First-principles data

Crystal & Symmetry & System & lab value & Functional & Result \\
\hline
V3TcB4 & Pmm2 & - & - & r2SCAN meta-GGA & average volume per atom 9.2 A^3/atom \\
Sr$_{4}$BaO$_{5}$ & C2/m & (31$\bar{2}$) slab & - & r2SCAN meta-GGA & surface energy 0.55 J/m^2 \\
Ni15Ti4O24 & P-3m1 & - & - & r²SCAN+U & phonon mean free path at 50% cumulative lattice thermal conductivity at 300 K (BTE, r2SCAN+U) 137.0 nm; r2SCAN+U BTE 4ph share of heat-carrying phonon scattering at T = 300 K 3.1 %; Δκ$_{lat}$/κ$_{lat}$ on full isotopic enrichment of every element (r2SCAN+U, 300 K) 2.5 % \\
ScInS3 & R3c & temperature: 300 & - & HSE06 hybrid DFT & lattice thermal conductivity along the c axis at 300 K (BTE, HSE06) 3.47 W m-1 K-1 \\
Bi2IrO6 & P42/mnm & - & - & r2SCAN meta-GGA & energy width ΔE of the transparent range above the lowest plasmon resonance 0.00 eV; width of the energy window where the principal components of Re ε differ in sign 0.00 eV; C* value in CIELAB colour space 12; L* colour parameter 51; CIE a* -6; b* component in CIE L*a*b* color space -10 \\
Al$_{2}$BiSe$_{4}$ & P4/nnc & (210) slab & - & r²SCAN+rVV10 & surface energy 0.43 J/m^2 \\
cementite-type Pd$_{3}$P & - & - & - & DFT (PBEsol) & net spin moment 0.00 μB per atom \\
KAgCd & Imm2 & - & - & r2SCAN meta-GGA & logarithmic average phonon frequency ω$_{log}$ in r2SCAN 7.2 meV; λ$_{ep}$⟨(ħω)²⟩ with the r²SCAN functional 23 meV² \\
HfSc$_{2}$Se$_{4}$ & Cmmm & - & - & the Boltzmann equation for a metal (r²SCAN, scaled by Ziman's formula, with PBEsol's spin-orbit correction) & ρ$_{ph}$(77 K) from Ziman's formula (r2SCAN, with any SOC correction) 12.74 uOhm cm \\
Hf2MnAl3 & R-3m & - & - & r2SCAN meta-GGA & density 8.06 g cm⁻³; E$_{hull}$ (compound itself excluded from the hull) 8 meV per atom; E$_{coh}$ per atom 4.94 eV/atom; DOS at the Fermi level 0.67 per eV per atom \\
calcite-type ScBO$_{3}$ & R$\bar{3}$c & - & thermal conductivity 23 W/(m K) (along c, 300 K, absolute steady-state longitudinal heat flow) & HSE06 hybrid DFT & a-axis lattice thermal conductivity at 300 K (BTE, HSE06) 18.79 W m-1 K-1; lattice thermal conductivity along the b axis at 300 K from the Boltzmann transport equation with HSE06 18.79 W m-1 K-1; lattice thermal conductivity along the c axis at 300 K (BTE, HSE06) 17.70 W m-1 K-1; phonon MFP at 50% of cumulative κ$_{L}$ at 300 K from the HSE06 Boltzmann transport equation 31.8 nm; isotropic average of κ$_{l}$ at 300 K in the absence of isotopic disorder (HSE06 Boltzmann transport calculation) 18.63 W m-1 K-1; 4ph share of the total scattering rate of heat-carrying phonons at 300 K (HSE06 phonon BTE) 5.0 % \\
CsO$_{3}$ & P2$_{1}$/c & - & - & r²SCAN+U & bulk modulus B 16 GPa \\
Al$_{3}$Ba$_{3}$N$_{5}$ & P$\bar{1}$ & - & - & r2SCAN meta-GGA & average volume per atom 16.2 A^3/atom \\
Co$_{7}$Fe$_{3}$ & C2/m & - & - & r2SCAN meta-GGA & width of the energy window where the principal components of Re ε differ in sign 0.00 eV; C* value in CIELAB colour space 1; L* colour parameter 77; CIE a* 1; b* component in CIE L*a*b* color space 0.0; lowest principal plasma energy 7.20 eV \\
kesterite-type ZnCu$_{2}$SiS$_{4}$ & - & - & - & r²SCANh & static ε$_{r}$ 8.3 \\
K$_{4}$GeSe$_{4}$ & Pnma & - & K4GeSe4 (cubic): density 3.155 g/cm³ (203 K, X-ray density) & r²SCAN+rVV10 & density 2.95 g cm⁻³; E$_{hull}$ (compound itself excluded from the hull) 84 meV per atom; E$_{coh}$ per atom 3.17 eV/atom \\